formula	space group	case	functional	calculated band gap [eV]	experiment
anatase-type stannic oxide	-	-	PBEsol	1.5	SnO2 (P42/mnm): band gap 3.5 eV (n-type electrode)
Rb2PdC2	P-3m1, no. 164	on the lattice of K2PdC2	HSE06@PBE	2.7	Rb2PdC2 (P-3m1): optical gap 2.77 eV (at the absorption edge's inflection point, at an unstated temperature, by diffuse reflectance, on a powder)
ZnIn2	Fm-3m, no. 225	-	r²SCAN	0.0	-
LiF	Fm-3m	at 20 GPa	GW (G0W0@PBE)	15.7	LiF (Fm-3m) at ambient pressure: band gap 13.6 eV (direct)
fluorite cadmium(II) fluoride	-	-1.6% biaxial strain in the (001) plane	MS2	3.4	unstrained CdF2 (cubic fluorite, Fm-3m): band gap 8.0 eV
spinel zinc gallium oxide	Fd-3m, no. 227	-	HSE06@PBE	4.3	-
Cu2O	Pn-3m	-1.5% biaxial strain in the (001) plane, other dimensions held	rev-vdW-DF2	0.5	unstrained Cu2O (Pn-3m): band gap 2.2 eV (direct)
BaAlSiH	P3m1, no. 156	-1.6% uniaxial strain along [0001]	GW (G0W0@PBE)	1.0	-
HfWTiC3	P3m1	-	PW91	0.0	-
antifluorite disodium selenide	Fm-3m, no. 225	-	HSE06+D3(BJ)	3.0	-
GaAlN2	R3m, no. 160	at 1.5 GPa	HSE06@PBE	4.1	-
fluorite-type SrCl2	Fm-3m	-	HSE06	6.6	band gap 7.5 eV (Cl K and L2)
CuPt-ordered InGaP2	R3m, no. 160	-	PW91	0.5	band gap 1.85 eV (CuPt-ordered, 298 K, ordered alloy, smallest gap observed)
LaAl2Ga2	P-3m1, no. 164	-	rSCAN	0.0	-
sodium hydride	Fm-3m, no. 225	-	PBEsol	3.6	-
BeHgS2	P-4m2	-	HSE06@PBE	2.2	-